Simulation summary

tetragonal HfO2 ((100) biaxial strain, ε = -3.6%) was studied in GGA-PBEsol (remark: doubtful), where its mean distance to the closest neighbouring atom equals 2.061 Å, its min. O–1NN distance equals 2.041 Å and its longest O bond length in the first coordination shell equals 2.101 Å.

Within GFN1-xTB (tight binding), MoSe8W3 [Pmm2, #25] (-1.6% uniaxial deformation along [100]) is found to have a hole conductivity effective mass (directional harmonic mean) of 0.823 mₑ, an energy relative to the unstrained structure of 2.648 meV/atom and a stress along the uniaxial loading direction (positive for tension) of -2.844 GPa.

Nb3Ir [Pm-3n] (+2.4% biaxial strain in the (001) plane) was studied in GGA-PBEsol (remark: doubtful: the k-mesh, or the interpolation on it, may be too coarse), where its density of states N(E) averaged over approximately E_F ± 0.2 eV equals 0.681 states/eV per atom.

Within r²SCAN+rVV10, Fe2Co4InAl [R-3m] (+3.6% biaxial strain in the (0001) plane, other dimensions held) is found to have a maximum local spin moment of 3.016 μB.

Mg2O3Zn [P-3m1, #164] (biaxially strained by +3% in the (0001) plane, cell otherwise fixed) was studied in PBE+D3(BJ), where its average electron effective mass equals 0.28 mₑ.

Within GGA-PBE, Co2MoSi2V [P-4m2, #115] (P = 4.5 GPa) is found to have a unit-cell edge length a of 3.848 Å, a unit-cell edge length c of 5.448 Å, a crystal density of 6.607 g/cm³, a mean distance to the closest neighbouring atom of 2.353 Å, a min. V–1NN distance of 2.345 Å and a longest V bond length in the first coordination shell of 2.345 Å.

clinosafflorite (As2Co) was studied in PET-OMat-S (machine-learned potential), where its average volume per atom equals 16 A^3/atom. When it is measured, the volume is 15.42 Å³/atom (diffraction).

Within r²SCAN, α-NiS [P63/mmc, #194] ((0001) biaxial strain, ε = +2.4%) is found to have a lowest optical phonon frequency at Γ (imaginary shown as negative) of 65.58 cm^-1.

Within PW91, Co3O4 [Fd-3m] (+1.6% biaxial strain in the (111) plane) is found to have a maximum local spin moment of 2.267 μB. Experimentally, unstrained Co3O4 (spinel, Fd-3m) has an ordered moment of 3.26 μB (powder, for Co, 4.2 K, neutron diffraction).

AlAsGaP [Pmc21, #26] (under +2.4% shear between [001] and [010]) was studied in GGA-PBEsol, where its hole conductivity effective mass (directional harmonic mean) equals 0.262 mₑ, its energy relative to the unstrained structure equals 1.371 meV/atom and its shearing stress (τ) equals 0.850 GPa.

Within GGA-PBE, N8Si5Zr [Pm, #6] ((010) biaxial strain, ε = +1.5%) is found to have a computed E_g^dir of 2.371 eV.

Within SCAN, AsGa [F-43m, #216] (same cell size and shape as GaP) is found to have a hole conductivity effective mass (directional harmonic mean) of 0.150 mₑ. In the lab, unstrained AsGa (F-43m) shows a hole mass of 0.45 m_e (valence band mass).

AgAsZn [F-43m, #216] was studied in GGA-PBEsol, where its crystal density equals 7.247 g/cm³, its mean distance to the closest neighbouring atom equals 2.643 Å, its unit-cell edge length a equals 6.104 Å and its mean distance d_avg of the 4 nearest atoms from the Ag site equals 2.643 Å. When it is measured, a = 5.912 Å (cubic fluorite-like).

GeSiTa [Fdd2, #43] (+0.5% uniaxial deformation along [100]) was studied in r²SCAN, where its computed E_g equals 0.0 eV. When unstrained GeSiTa (phase not stated) is measured, the band gap is 0 eV (metallic, no gap).

Fe2S3 [R-3c, #167] was studied in GGA-PBEsol, where its unit-cell edge length a equals 5.763 Å, its unit-cell edge length c equals 13.71 Å, its crystal density equals 5.252 g/cm³, its mean distance to the closest neighbouring atom equals 2.211 Å, its min. S–1NN distance equals 2.211 Å and its longest S bond length in the first coordination shell equals 2.234 Å. When Fe2S3 (cubic) is measured, the density is 4.246 g/cm³.

A sheet of HfVS4 was studied in GGA-PBE, where its density of states N(E) averaged over approximately E_F ± 0.2 eV equals 0.439 states/eV per atom, its electron spin polarization in an energy window around E_F equals 85.99 % and its maximum local spin moment equals 0.968 μB.

Within MACE-MPA-0 (machine-learned potential), Al3GaN6Sc2 [Cm, #8] (+0.5% uniaxial deformation along [100]) is found to have an average volume per atom of 10 A^3/atom.

Within GGA-PBEsol, a sheet of WRe2S3Se3 (+2% biaxial strain in its plane) is found to have an energy relative to the unstrained structure of 9.419 meV/atom and an average in-plane stress σ_2D (+ tensile, − compressive) of 2.518 N/m.

GeNi4Si3 [R3, #146] was studied in GGA-PBEsol, where its unit-cell edge length a equals 6.360 Å, its unit-cell edge length c equals 7.897 Å, its crystal density equals 7.053 g/cm³, its mean distance to the closest neighbouring atom equals 2.360 Å, its min. Si–1NN distance equals 2.341 Å and its longest Si bond length in the first coordination shell equals 2.824 Å.

Al2O5Ti [Cmc21, #36] was studied in optB88-vdW, where its computed E_g^dir equals 3.432 eV.

Within rev-vdW-DF2, rock-salt SiC [Fm-3m] is found to have a formation energy from the elements of 0.5 eV atom⁻¹. In experiments on SiC (F-43m), the formation enthalpy is -73.1 kJ/mol (give or take 0.033, at 298 K).

AsLuPb2Se6 [P4/mmm, #123] was studied in SevenNet-0 (machine-learned potential) (remark: without LO-TO splitting), where its highest Γ-point phonon frequency equals 223 cm^-1.

CGeHfSn [R3m, #160] was studied in PET-OMAD-S (machine-learned potential), where its average volume per atom equals 20 A^3/atom.

CrO4PbRb [Pnma, #62] was studied in r²SCAN, where its net spin moment equals 0.1 μB/atom.